CuTaWO7 (space group C2/c, #15) by r2SCAN+rVV10 -> volume 11.8 Å³/atom
MoSeF7 (space group P3m1, #156) by r2SCAN+U+rVV10 -> density 3.65 g/cm³, energy above competing phases 69 meV/atom
Sr2WO5 (space group P21/c) by DFT (r2SCAN) -> energy of formation -2.84 eV/atom
Zr9CoPd8CuPb9 (space group I-4m2) by DFT (r2SCAN) -> energy of formation -0.52 eV/atom
Mn6SiB2 (space group Immm, #71) by DFT (r2SCAN) -> largest atomic moment 2.97 μB, magnetisation 0.00 T, size of the spin polarisation at Fermi level 0.00 %, lead of parallel spins over the best other order -86 meV per magnetic atom
MgSc2S4 (space group Cm, #8) by hybrid DFT (HSE06) -> computed band gap 1.55 eV; vs experiment: MgSc2S4 (Fd-3m): band gap 3.0 eV (powder, 300 K, optical)
V8Mn5Al3 (space group R3m, #160) by DFT (r2SCAN) -> net moment 0.69 μB/atom
Y3N (space group P3m1, #156) by DFT (r2SCAN) -> energy of formation -0.96 eV/atom
c-BN by r2SCAN+rVV10 -> density 3.51 g/cm³, energy above competing phases 22 meV/atom, cohesive energy 6.94 eV/atom; vs experiment: density 3.45 g/cm³ (zincblende, 298 K), cohesive energy 6.76 eV per atom (with the zero-point energy taken out)
TcTe2O6 (space group P-421m, #113) by DFT (r2SCAN) -> shear modulus 42 GPa, Young's modulus 103 GPa
K4PbO4 (space group P-1, #2) by DFT (r2SCAN) -> density 3.79 g/cm³, energy above competing phases -62 meV/atom, cohesive energy 3.36 eV/atom
CuGa2VN4 (space group Pc, #7) by DFT (r2SCAN) -> density 5.73 g/cm³, energy above competing phases 157 meV/atom, cohesive energy 4.68 eV/atom
Ge2O(BO3)2 (space group C2) by DFT (r2SCAN) -> volume 13.4 Å³/atom
CuSn2Bi3 (space group P4bm) by r2SCAN+rVV10 -> net moment 0.00 μB/atom
NiPdB (space group Pmn21, #31) by DFT (r2SCAN) -> mass that the first step takes up as S 54.7 %
ZrCo3Ge3 (space group Fmm2, #42), ISPIN = 1 by DFT (r2SCAN) -> density 8.45 g/cm³, cohesive energy 4.77 eV/atom, states at Fermi level 0.508 per eV per atom